First-principles data

ZnBe4S5 (I-4m2) by mBEEF (remark: doubtful: it includes the strain energy of another functional's geometry) -> formation enthalpy -1.11 eV atom⁻¹
Pd2PtGe4 (R-3m) by GGA-PBEsol -> formation enthalpy -0.36 eV atom⁻¹
VNaCs2I6 (P-3m1) by LDA (remark: doubtful: it includes the strain energy of another functional's geometry) -> formation enthalpy -1.35 eV atom⁻¹
MgPbS2 (P3m1) by PET-MAD-S 1.6 (machine-learned potential) -> formation enthalpy -1.03 eV atom⁻¹
V2Re2STe7 (P3m1) by rVV10 -> formation enthalpy -0.07 eV atom⁻¹
Pt2CoTi2Si4 (P-3m1) by GGA-PBEsol -> formation enthalpy -0.69 eV atom⁻¹
VTa2WC3 (R3m) by OFR2 (remark: doubtful: it includes the strain energy of another functional's geometry) -> formation enthalpy -0.48 eV atom⁻¹
monoclinic KO3Cl (P21/m) by GGA-PBEsol -> formation enthalpy -0.85 eV atom⁻¹; vs experiment: formation enthalpy = -397.73 kJ/mol (298.15 K)
Zn2Au2LaCd (P-3m1) by r²SCAN -> formation enthalpy -0.53 eV atom⁻¹
Ni3P2 (P-4m2) by PET-OMat-S (machine-learned potential) -> formation enthalpy -0.42 eV atom⁻¹
Ni3Co4 (Cm) by GGA-PBEsol -> formation enthalpy 0.00 eV atom⁻¹
Sn2CaSe3 (P-3m1) by GGA-PBEsol -> formation enthalpy -0.93 eV atom⁻¹
V2TiGe2 (P4/mbm) by PET-MAD-S 1.6 (machine-learned potential) -> formation enthalpy -0.40 eV atom⁻¹
V2WTiC4 (C2/m) by PET-OMat-S (machine-learned potential) -> formation enthalpy -0.45 eV atom⁻¹
Pt5W2Ge3Si5 (R3m) by GGA-PBEsol -> formation enthalpy -0.06 eV atom⁻¹
Fe3VTa4 (I4/mmm) by GGA-PBEsol -> formation enthalpy -0.15 eV atom⁻¹
RhGa (P213) by PET-MAD-S 1.6 (machine-learned potential) -> formation enthalpy -0.66 eV atom⁻¹; vs experiment: RhGa (Pm-3m): formation enthalpy = -146.4 kJ/mol (powder, high-temperature direct synthesis calorimetry)
Cu3WTi3 (R3m) by SevenNet-0 (machine-learned potential) (remark: doubtful: it relaxed to a cell whose proportions differ from the given one's by over 8%) -> formation enthalpy -0.02 eV atom⁻¹
NiTi3 (Pm-3n) by GGA-PBEsol -> formation enthalpy -0.22 eV atom⁻¹
Au2Ag5 (I4/mmm) by HSE06 -> formation enthalpy -0.02 eV atom⁻¹
AlIn6P5Sb2 (R3m) by GGA-PBEsol -> formation enthalpy -0.13 eV atom⁻¹
Au3Ni4 (I4/mmm), spins ferromagnetic by LDA (remark: doubtful: it includes the strain energy of another functional's geometry) -> formation enthalpy 0.11 eV atom⁻¹
BiYRbH (R3m) by r²SCAN -> formation enthalpy -0.57 eV atom⁻¹
Sn10Ca3Sr3 (C2) by PET-OMat-S (machine-learned potential) -> formation enthalpy -0.54 eV atom⁻¹
Al2Fe3Si (P-3m1) by GGA-PBEsol -> formation enthalpy -0.49 eV atom⁻¹
Sr2Pd3MgBi4 (P-4m2) by r²SCAN -> formation enthalpy -0.64 eV atom⁻¹
Pt3V2S5Se5 (P3m1) by r²SCAN+D3(BJ) -> formation enthalpy -0.63 eV atom⁻¹
GaPdIrFe (F-43m) by GGA-PBEsol -> formation enthalpy -0.24 eV atom⁻¹
Ga4MoVHf (I-4m2) by r²SCAN+SOC -> formation enthalpy -0.35 eV atom⁻¹
Ti2Pt2InSb (I-42d) by r²SCAN -> formation enthalpy -0.90 eV atom⁻¹
Co3Fe (P63/mmc) by AM05 (remark: doubtful: it includes the strain energy of another functional's geometry) -> formation enthalpy 0.07 eV atom⁻¹
SnPt7Ni (Imm2) by GGA-PBEsol -> formation enthalpy -0.16 eV atom⁻¹